DFT results

PBEsol predicts that the neutral platinum vacancy (V<sub>Pt</sub>) in Pd<sub>4</sub>Pt<sub>4</sub>Mg (I4/mmm, tetragonal) (27-atom cell, chemical potentials of the pure elements) has a formation energy of 1.64 eV.
HSE06 gives a thin film exposing the (001) face of Ni<sub>5</sub>GeAs<sub>2</sub> (film thickness ~11 Å, plane indexed on the ordered lattice, Bi replacing the outermost As atoms) a calculated band gap of 0.00 eV.
HISS gives a (110) slab of Ga<sub>3</sub>NiCo<sub>2</sub> (P4/mmm, tetragonal) (slab thickness = 5.9 Å) (remark: doubtful) a work function of 4.75 eV.
SevenNet-l3i5 (machine-learned potential) predicts that the neutral mercury vacancy (V<sub>Hg</sub>) (site 1 of 2) in HgCd<sub>2</sub>Te<sub>3</sub> (P3m1, trigonal) (36-atom cell, chemical potentials of the pure elements) has a formation energy of 0.81 eV.
EAM (force field) predicts that Cu<sub>4</sub>AuAg<sub>3</sub>Pt<sub>6</sub> (P1, triclinic) has a bulk modulus of 198 GPa.
LDA predicts that the (100) surface of GeO2 (Pnma) (4.8 Å film) has a calculated smallest direct gap of 2.644 eV. Experimentally, bulk GeO2 (rutile, P42/mnm) has a band gap of 4.68 eV (10 K, optical absorption).
PBEsol gives the neutral strontium vacancy (V<sub>Sr</sub>) in In<sub>2</sub>Pd<sub>4</sub>CaSr (P-6m2, hexagonal) (supercell size: 32 atoms) a density of states within about 0.4 eV of the Fermi level of 0.453 states/eV per atom.
HSE06 predicts that an arsenic atom occupying a germanium lattice site (As<sub>Ge</sub>) (site 2 of 3) in SiGe (C2, monoclinic) (on 1 of 15 sublattice sites) has a calculated widest gap near the Fermi level of 0.919 eV and a calculated gap between filled and empty levels of 0.000 eV. Experimentally, Si0.5Ge0.5 (alloy, amorphous) has an optical gap of 1.43 eV (film, hydrogenated a-Si,Ge:H, about 50 at.% Ge, magnetron sputtered, Tauc plot).
HISS gives scrutinyite (PbO<sub>2</sub>) a calculated widest gap near the Fermi level of 1.347 eV and a calculated gap between filled and empty levels of 1.347 eV. When PbO2 (β, P42/mnm) is measured, the optical gap is 1.7 eV.
r²SCAN+SOC predicts that a (110) slab of SnInAu<sub>2</sub>Ba (P4/nmm, tetragonal) (slab thickness = 7.3 Å) (remark: doubtful: it includes the strain energy of another functional's geometry) has a surface energy of 0.69 J/m2.
PBEsol predicts that a cerium atom occupying a lanthanum lattice site (Ce<sub>La</sub>) (4-fold site) in NbLa<sub>3</sub>O<sub>7</sub> (Cmcm, orthorhombic) (on 1 of 12 sublattice sites) has a lattice constant a of 11.09 Å, a lattice constant b of 7.506 Å, a lattice constant c of 7.715 Å, a mean distance from the doped site to its 4 nearest neighbours of 2.344 Å and a change in volume per atom of -0.206 %.
r2SCAN gives a (110) slab of TiZr<sub>2</sub>HfN<sub>4</sub> (P4mm, tetragonal) (slab thickness = 6.7 Å) (remark: doubtful) a density of states within about 0.2 eV of the Fermi level of 0.380 states/eV per atom.
r2SCAN gives a sheet of Hf2V2S4Te3Se a density of states within about 0.4 eV of the Fermi level of 0.401 states/eV per atom, a spin polarisation near the Fermi level of 72.90 %, a largest spin moment on one atom of 1.536 μB and an energy of mixing from HfVS2Te2 and HfVS2Se2 as such sheets of -4.796 meV/atom.
r²SCAN+D3(BJ)-ATM predicts that a (110) slab of GaLiO<sub>2</sub> (I-42d, tetragonal) (slab thickness = 4.7 Å) has an electron affinity of 3.04 eV.
r²SCAN+rVV10 gives MoBr<sub>2</sub>Cl<sub>2</sub> (C2/m, monoclinic) a density of 4.323 g/cm³, a mean distance to the nearest neighbour of 2.409 Å, a lattice constant a of 12.15 Å, a lattice constant b of 6.842 Å, a lattice constant c of 7.990 Å and a β of the conventional cell of 130.9 °.
WC predicts that Ba4AsBr5 (100) (Immm, No. 71) (9.7 Å slab) has an ionization energy of 3.24 eV.
PBEsol predicts that Al<sub>3</sub>Ni<sub>2</sub>CoHf<sub>3</sub> (P-62m, hexagonal) has a formation energy of -0.61 eV/atom.
HSE06 gives the neutral gadolinium vacancy (V<sub>Gd</sub>) (site 4 of 4) in Gd<sub>4</sub>Sr<sub>3</sub>O<sub>9</sub> (R3, rhombohedral) (32-atom cell, chemical potentials of the pure elements) (remark: doubtful: it includes the strain energy of another functional's geometry) a formation energy of 13.46 eV.
HSE06 gives a (110) slab of Cr<sub>3</sub>V<sub>5</sub> (P4/mmm, tetragonal) (slab thickness = 10.2 Å) a calculated band gap of 0.00 eV.
r2SCAN gives a (11-20) slab of Cu<sub>2</sub>YMg<sub>2</sub>Ge<sub>2</sub> (R-3m, rhombohedral) (slab thickness = 6.3 Å) a distance between the film's outermost nuclei of 4.896 Å.
CAM-B3LYP gives a chlorine atom occupying an oxygen lattice site (Cl<sub>O</sub>) in NbFeBa<sub>2</sub>O<sub>6</sub> (Fm-3m, cubic) (on 1 of 24 sublattice sites) (remark: not the ground state; doubtful: the run may have ended in a false, metastable or unconverged electronic or spin state) a calculated widest gap near the Fermi level of 3.738 eV and a calculated gap between filled and empty levels of 0.000 eV.
r2SCAN predicts that Cu<sub>4</sub>As (I4/m, tetragonal) has a lattice constant a of 5.816 Å, a lattice constant c of 3.704 Å, a density of 8.723 g/cm³, a mean distance to the nearest neighbour of 2.544 Å and a shortest distance between two atoms of 2.541 Å.
r2SCAN gives the (100) surface of Cs2AuMnBr6 (I4/mmm) (11.6 Å film) an ionization energy of 6.46 eV.
r2SCAN predicts that the neutral gallium vacancy (V<sub>Ga</sub>) in defect stannite Ga<sub>2</sub>ZnSe<sub>4</sub> (supercell size: 35 atoms) (remark: doubtful: the moment doesn't fit the electron count, so bands are partly filled on this k-mesh) has a net spin moment of the cell of 2.859 μB and a largest spin moment on one atom of 0.356 μB.